TiWPt2Si4 [P4/mmm], neutral W vacancy, 32-atom cell, from the pure elements by r²SCAN -> E_f 0.90 eV
SrAg₂GeSi(100) [I4mm], 4.4-Å-thick slab by vdW-DF2 -> calculated E_gap 0.00 eV
Mn₂Pd₄InSn [R-3m], V(In)× defect, 32-atom host supercell by PBEsol -> average DOS within approximately ±0.4 eV of the Fermi level 0.507 states/eV per atom, spin polarisation in the vicinity of the Fermi level -15.64 %, maximum atom-resolved spin moment 4.045 μ_B
Ni₁₀Au₂In₃Co [Pmmm] by HSE06 (remark: doubtful: it includes the strain energy of another functional's geometry) -> E_mix (ref. Ni₅AuIn₂ and Ni₅AuCo₂, both I4/mmm) 2.740 meV/atom
Ta₈Co(110) [I4/mmm], 20.3-Å-thick slab by HSE06 (remark: doubtful: it includes the strain energy of another functional's geometry) -> specific surface energy 2.74 J m⁻²
Zr₅N₅O₂ [C2/m], V(N)× defect (4-fold site), supercell size: 36 atoms, reference: pure elements by HSE06 (remark: doubtful: it includes the strain energy of another functional's geometry) -> E_f 3.46 eV
Pt₂InS₃ [P-3m1], Cd(In) defect, Cd doping level: 25% by r²SCAN -> average DOS within approximately ±0.4 eV of the Fermi level 0.233 states/eV per atom
RhPt₃Zn₄ [P4/mmm], Ga(Zn) defect, on 1 of 16 sublattice sites by PBEsol (remark: doubtful: the cells may differ in a second way, such as a distortion that only some of them made, so their differences needn't come from the stated change) -> average DOS within approximately ±0.4 eV of the Fermi level 0.276 states/eV per atom
Cs₂SrCdAs₂ [P-4m2], Ra(Cs) defect, on 1 of 8 sublattice sites by PBEsol -> substitution energy E_sub -0.05 eV
NiAsO₄ [I4₁md] by PBEsol (remark: doubtful: the cell is unstable against strain in DFT) -> C11 366.2 GPa, C12 -7.88 GPa, C13 171.7 GPa, C33 494.8 GPa, C44 119.7 GPa
Cd₃Zn₁₃Au₂Se₁₂Te₆ [P1], far configuration by HSE06 -> calculated widest gap in the density of states around EF 1.333 eV, calculated energy separation between the highest filled and lowest empty states 0.000 eV
BaLaNiBiO6 [Cm], neutral Bi-on-La antisite, 40-atom cell, from the pure elements by HSE06 (remark: doubtful: it includes the strain energy of another functional's geometry) -> E_f 6.39 eV
CsLiTlBi [R3m], (11-20) surface, 9.8 Å film by HSE06 -> calculated E_gap 0.84 eV
In2Se3S2 [Cm] by r2SCAN+D3(BJ) -> conduction-band effective mass 0.23 mₑ
TbSeO₃Cl [Pnma] by PBEsol -> a-axis lattice constant 7.189 Å, lattice parameter b 6.986 Å, lattice parameter c 8.806 Å, volumetric mass density 4.826 g/cm3, average nearest-neighbor distance ⟨dNN⟩ 1.961 Å, min. internuclear distance 1.685 Å
Pd₃S₈ [R-3], P(S) defect (4-fold site), on 1 of 24 sublattice sites by PBEsol -> substitution energy E_sub -0.40 eV
Li2NbO3 [C2/m] by HSE06 -> calculated E_gap 1.67 eV
MgScCrS₄ [Imma], Zr(Sc) defect, on 1 of 4 sublattice sites by PBEsol (remark: doubtful: the moment doesn't fit the electron count, so bands are partly filled on this k-mesh) -> net spin magnetic moment per cell 12.38 μ_B, maximum atom-resolved spin moment 2.814 μ_B
Ti5ZnGa2 [C2/m] by LDA -> average DOS within approximately ±0.4 eV of the Fermi level 0.989 states/eV per atom
KTlS(100) [P2₁/m], 11.1-Å-thick slab by r2SCAN+SOC -> ionization potential (IP) 3.55 eV
ZrSn₄S₇Se₃ [P3m1], I(Se) defect (site 1 of 3), on 1 of 9 sublattice sites by HSE06+D3(BJ) (remark: doubtful) -> calculated widest gap in the density of states around EF 0.931 eV, net spin magnetic moment per cell 0.500 μ_B, maximum atom-resolved spin moment 0.054 μ_B
Ge₂HfTiO₆(11-20) [R3m], 5.6-Å-thick slab by HSE06 -> CBM depth below vacuum 2.70 eV
BaMg₃(110) [Fm-3m], 11.0-Å-thick slab by LDA -> E_vac − EF 2.67 eV
tetragonal SrTiO3 [I4/mcm] by HSE06 -> volumetric mass density 5.146 g/cm3, average nearest-neighbor distance ⟨dNN⟩ 2.100 Å, a-axis lattice constant 5.510 Å, lattice parameter c 7.800 Å, mean nearest-neighbour (NN) distance of strontium for a coordination number of 8 2.729 Å [expt.: a = 5.507, c = 7.796 Å (50 K); SrTiO3 (Pm-3m): density = 5.13 g/cm³ (specific gravity)]